Compound & Symmetry & System & Theory & Remark & Computed smallest direct gap [eV] & measured \\
\hline
SiGe & P-6m2 & -3.6% biaxial (10-10) strain at constant perpendicular cell length & HSE & - & 0.909 & - \\
fluorite CdF2 & Fm-3m & - & GW (G0W0@PBE) & - & 6.162 & smallest direct gap 8.4 eV \\
2H-SiC & P63mc & +0.8% biaxial strain in the (0001) plane & PBE+D3(BJ) & - & 3.850 & unstrained SiC (cubic, F-43m): smallest direct gap 6.0 eV (300 K) \\
rock-salt SrTe & Fm-3m & -3% uniaxial strain along [001] & PW91 & - & 2.436 & unstrained SrTe (Fm-3m): smallest direct gap 3.6 eV (optical spectroscopy) \\
wurtzite MgS & P6_3mc & - & GGA-PBE & - & 3.484 & - \\
c-BN & - & +1% (001) biaxial strain & PBE+D3(BJ) & - & 8.617 & BN (hexagonal layered, P63/mmc): smallest direct gap 6.36 eV (film, 300 K, photocurrent excitation spectroscopy) \\
CaWO4 & I41/a & - & HSE06@PBE & - & 5.861 & - \\
GaAl2P3 & I-4m2 & - & GGA-PBEsol & - & 1.726 & - \\
diamond cubic Si & - & P = 1.5 GPa & HSE & - & 3.328 & Si (Fd-3m) at ambient pressure: smallest direct gap 3.5 eV (approximate value) \\
rutile GeO2 & P4_2/mnm & +1% (001) biaxial strain & GW (G0W0@PBEsol) & - & 3.526 & unstrained GeO2 (rutile, P42/mnm): band gap 4.68 eV (10 K, optical absorption) \\
Cs2GeCl6 & Fm-3m & - & GLLB-SC & - & 4.268 & - \\
HfPtSi & F-43m & -0.75% biaxial strain in the (111) plane & GW (G0W0@PBE) & - & 2.692 & - \\
NaCl-type CaSe & - & - & revPBE+D3(BJ) & - & 3.059 & smallest direct gap 4.9 eV \\
stishovite (SiO2) & P4_2/mnm & - & mBJ & - & 6.837 & optical gap 8.75 eV (single crystal, 290 K, optical absorption threshold) \\
B2NP & P-4m2 & - & HSE03 & - & 1.062 & - \\
PbZnS2 & P-4m2 & in the CdZnS2 lattice & HSE06@PBE & - & 2.136 & - \\
LiZnPS4 & I-4 & P = 1.5 GPa & HSE & - & 4.167 & - \\
ScAlN2 & P3m1 & - & HSE & - & 4.573 & - \\
GaBPSb & P3m1 & +4.5% biaxial (0001) strain at constant perpendicular cell length & PBEsol+SOC & doubtful: the gap is so narrow that the bands may be crossed or inverted & 0.134 & - \\
Mg2Si & Fm-3m & uniaxially strained by +2.4% along [111], zero transverse strain & HSE03 & - & 2.143 & unstrained Mg2Si (Fm-3m): smallest direct gap 2.17 eV \\
NaCl-type SrO & - & +2.25% (001) biaxial strain & GGA-PBEsol & - & 3.266 & unstrained SrO (NaCl structure, Fm-3m): smallest direct gap 5.79 eV (2 K, at X) \\
B3 BeS & - & P = 6 GPa & r²SCAN+D3(BJ) & - & 6.180 & - \\
cubic BAs & F-43m & uniaxially strained by +4.5% along [111], zero transverse strain & PBE+D3(BJ) & - & 2.443 & unstrained BAs (zinc blende, F-43m): smallest direct gap 4.12 eV (300 K, spectroscopic ellipsometry) \\
BeHgS2 & P3m1 & - & HSE & - & 1.816 & - \\
zincblende CdS & - & - & HSE & - & 2.190 & band gap 2.42 eV (sphalerite, 298 K) \\
rocksalt NaI & - & P = 0.5 GPa & GW (G0W0@PBE) & - & 5.711 & NaI (Fm-3m) at ambient pressure: band gap 5.9 eV (300 K, Tl-activated scintillator) \\
LiZnP & F-43m & - & GW (G0W0@PBEsol) & - & 2.375 & - \\
defect chalcopyrite CdGa2S4 & I-4 & at 3 GPa & HSE03 & - & 3.296 & CdGa2S4 (thiogallate, I-4) at ambient pressure: smallest direct gap 3.25 eV (300 K, forbidden transition, optical) \\
BAl3As4 & R3m & - & DFT-LDA & - & 0.435 & - \\
rhombohedral GeTe & - & P = 4 GPa & SCAN & doubtful: the gap is so narrow that the bands may be crossed or inverted & 0.206 & - \\
CaAlSiH & P3m1 & -3% biaxial strain in the (0001) plane & HSE06@PBE & - & 1.920 & - \\
InScN2 & P-4m2 & in the InGaN2 lattice & HSE & - & 3.511 & - \\